PBEsol+U run on ZnIn2Te4 [I-4], on the lattice of CdIn2Te4 finished: calculated direct band gap = 0.823 eV; vs experimental value: unstrained ZnIn2Te4 (I-4): smallest direct gap 1.87 eV (reflectivity)
r2SCAN run on Co1 Ru1 Ta1 [P6_3/mmc, No. 194], at 6 GPa finished: cell volume per atom = 13.3 A^3/atom
r2SCAN run on HfTiGe2O8 [I-4] finished: Γ-point frequency of the computational cell's topmost phonon branch = 808.8 cm-1, formation energy referenced to the I41/a phases of HfGeO4 and TiGeO4 = 14.93 meV atom⁻¹
optB88-vdW run on In1 Pt1 Rh1 Sc1 [F-43m, No. 216] finished: enthalpy of formation = -0.87 eV per atom
r2SCAN run on Cu1 Sn1 Sr1 [P6_3/mmc, No. 194], keeping the SrCuGe lattice (remark: without LO-TO splitting) finished: highest phonon wavenumber at q = 0 (without LO–TO splitting) = 278 cm-1
HSE12s run on Hf1 Ni2 Pt1 [P4/mmm, No. 123], keeping the HfPtPd2 lattice finished: electronic density of states near the Fermi level (within about 0.2 eV) = 0.191 states/eV per atom, largest single-site spin moment (m_max) = 0.066 μB
WC run on SnGe2C [Pmm2] finished: cell volume per atom = 19.1 A^3/atom
r2SCAN run on Z-phase NbCrN (remark: without LO-TO splitting) finished: highest phonon wavenumber at q = 0 (without LO–TO splitting) = 573 cm-1
r2SCAN run on In1 La2 O1 Sc1 [P4/mmm, No. 123] finished: electronic density of states near the Fermi level (within about 0.2 eV) = 0.915 states/eV per atom
PBEsol run on HfAl3 [Pm-3m], at 12 GPa finished: minimum optical phonon frequency ω_min at the Γ point (imaginary modes negative) = 229.7 cm-1
PBE0+SOC run on Al2 Ge1 S1 [I-42d, No. 122], -1.5% biaxial strain in (110), no Poisson relaxation finished: calculated bandgap energy = 2.35 eV
HSE06 run on Al3 As2 Sb1 [P3m1, No. 156], +1% isotropic strain within the (0001) plane finished: calculated bandgap energy = 1.39 eV
HSE06 run on Ga2 La4 O1 [I4/mmm, No. 139] finished: C33 = 81.42 GPa, C44 = 19.43 GPa, ν (Hill average) = 0.291, isotropic aggregate VP = 4.032 km/s, aggregate shear-wave velocity VS = 2.190 km/s, Debye temperature ΘD from the average sound velocity = 239.8 K
HSE06 run on RuAl2 [Fddd] (remark: doubtful: it includes the strain energy of another functional's geometry) finished: enthalpy of formation = -0.89 eV per atom
HSE06 run on AgAlSiS4 [I-4] finished: calculated bandgap energy = 4.03 eV
AM05 run on ordered W0.5Mo0.5O3 [R3m, No. 160], uniaxial [0001] strain of +2% finished: E_strained − E_unstrained = 2.249 meV atom⁻¹, stress along the uniaxial loading direction (positive for tension) = 2.869 GPa
HSE06 run on Cu1 Nb2 Ru1 [P4/mmm, No. 123] finished: electronic density of states near the Fermi level (within about 0.2 eV) = 0.659 states/eV per atom, avg. Fermi velocity vF = 5.571 10⁵ m/s, GH = 62.83 GPa, Hill-averaged Young's modulus = 171.7 GPa, C11 = 245.1 GPa, C12 = 193.0 GPa
SevenNet-l3i5 (machine-learned potential) run on Ag1 Al1 Ir1 Zr1 [F-43m, No. 216] finished: C11 = 130.5 GPa, C12 = 162.5 GPa, C44 = -23.35 GPa
r2SCAN run on AgAlS2 [P-4m2], at 1.5 GPa finished: calculated bandgap energy = 2.16 eV; vs experimental value: AgAlS2 (I-42d) at ambient pressure: band gap 3.13 eV (single crystal, room-temperature gap)
r²SCAN+D4 run on GaAs [P42/mnm], +2.4% biaxial strain in the (001) plane finished: E_strained − E_unstrained = 11.40 meV atom⁻¹, mean in-plane stress σ∥ (positive = tensile) = 3.107 GPa
LDA run on ordered Sn0.5Ge0.5 [Cmcm, No. 63], keeping the AlGe lattice finished: electronic density of states near the Fermi level (within about 0.2 eV) = 0.425 states/eV per atom, avg. Fermi velocity vF = 11.95 10⁵ m/s
GW (G0W0@LDA) run on Li2NaInCl6 [R3] finished: calculated bandgap energy = 6.14 eV
PET-OMat-S (machine-learned potential) run on Y2ScRh3Ni6 [C2/m] finished: enthalpy of formation = -0.36 eV per atom
PET-MAD-S 1.6 (machine-learned potential) run on wurtzite GaP [P63mc], -0.8% uniaxial strain along [11-20] finished: cell volume per atom = 20.1 A^3/atom; vs experimental value: unstrained GaP (F-43m): volume 20.24 Å³/atom (diffraction)